Q: What does GGA-PBEsol give for Ga2Al2P3Cl3 in C2?
A: The K_0 is 62 GPa.

Q: What does r2SCAN meta-GGA give for Ba4Ge2Se4TeS3 in Pm (remark: doubtful: the cell and its end members may not have kept one structure)?
A: The mixing energy relative to Ba2GeSe2Te2 and Ba2GeSe2S2 in the P21/m structure is 7.769 meV atom⁻¹.

Q: What does PBE+D3(BJ) give for an I-for-Te substitution in iridium telluride (IrTe2) in P-3m1 (1 in 18)?
A: The lattice parameter along the a axis is 3.955 Å, the lattice parameter c is 5.284 Å, the mean dopant-site bond length (CN = 3) is 2.694 Å and the change in average atomic volume is 0.514 %.

Task: estimate the WC result for the (110) surface of rock-salt TiN in Fm-3m (8.9 Å film).
Answer: E_vac − E_F 2.86 eV
In the lab, TiN (Fm-3m) shows a work function of 4.7 eV.

Task: estimate the r²SCAN+D3(BJ) result for bismuth chloride (BiCl) in C2/m.
Answer: calculated maximum gap around the Fermi energy 0.762 eV and calculated energy gap between occupied and unoccupied states 0.762 eV

Q: What does PET-OMat-S (machine-learned potential) give for zinc-blende ZnO?
A: The volume per atom is 12.4 Å3/atom.
Experiment gives ZnO (P63mc) a volume of 11.90 Å³/atom (293 K, diffraction).

Q: What does r2SCAN meta-GGA give for Mg4AlInB12 in Immm (remark: doubtful: it includes the strain energy of another functional's geometry)?
A: The formation energy is -0.04 eV/atom.

Task: estimate the rSCAN result for the Th-Fe compound ThFe2 in Fd-3m.
Answer: density of states N(E) averaged over approximately E_F ± 0.4 eV 1.126 states/eV per atom, degree of spin polarisation around E_F -30.56 % and highest spin moment of any atom 2.431 Bohr magnetons